DFT results

Task: estimate the HSE06 result for orthorhombic CaMnO3 [Pnma, no. 62].
Answer: calculated direct band gap 2.55 eV
Measurements on it find a band gap of 1.55 eV (onset of optical conductivity).

Q: What does HSE06 give for monoclinic C5H8O7P2S2 [C2/c, no. 15]?
A: The calculated direct band gap is 4.27 eV and the calculated band-gap energy (incl. SOC) is 4.21 eV.

Task: estimate the HSE06 result for rhombohedral RbGdSeS [R3m, no. 160].
Answer: calculated direct band gap 2.98 eV

Task: estimate the HSE06 result for AgVWO6 [P-31c].
Answer: calculated direct band gap 1.69 eV, calculated band-gap energy (incl. SOC) 1.48 eV and calculated smallest same-k valence-to-conduction gap with SOC 1.66 eV

Q: What does HSE06 give for tetragonal Sr3Sn2 [P4_32_12, no. 96]?
A: The calculated direct band gap is 0.82 eV, the calculated band-gap energy (incl. SOC) is 0.52 eV and the calculated smallest same-k valence-to-conduction gap with SOC is 0.79 eV.

Q: What does r²SCAN+rVV10 give for tetragonal Rb5Te3 [I4/m, no. 87]?
A: The calculated direct band gap is 0.68 eV and the calculated band-gap energy (incl. SOC) is 0.44 eV.

Q: What does HSE06 give for monoclinic Tl3BiSc2Te6 [C2/m, no. 12]?
A: The calculated direct band gap is 1.05 eV and the calculated band-gap energy (incl. SOC) is 0.00 eV.

Task: estimate the HSE06 result for InNbO4 [Cmcm].
Answer: calculated direct band gap 5.28 eV and calculated band-gap energy (incl. SOC) 4.91 eV

Q: What does HSE06 give for cubic CdFeCr4S8 [F-43m, no. 216]?
A: The calculated direct band gap is 2.06 eV.

Task: estimate the r2SCAN result for rhombohedral AgRuCl6 [R-3, no. 148].
Answer: calculated direct band gap 0.43 eV

Q: What does r²SCAN+rVV10 give for trigonal CaPa2S6 [P-31m, no. 162]?
A: The calculated direct band gap is 2.00 eV and the calculated band-gap energy (incl. SOC) is 1.82 eV.

Task: estimate the HSE06 result for hexagonal Cs3Na2CuAs2 [P6_3/mmc, no. 194].
Answer: calculated direct band gap 1.02 eV and calculated band-gap energy (incl. SOC) 0.94 eV